Within DFT-PBE, KTe [P63/mmc] is found to have a V/N of 43.1 Å³ per atom. In experiments on it, the volume is 42.70 Å³/atom (diffraction).
ErRhSi [Pnma] was studied in DFT (r2SCAN), where its V/N equals 17.5 Å³ per atom.
Within DFT (r2SCAN), Fe2O6Sb [P42nm] is found to have a V/N of 10.2 Å³ per atom.
C3Ca2 [Cmce] was studied in DFT (r2SCAN), where its V/N equals 14.6 Å³ per atom.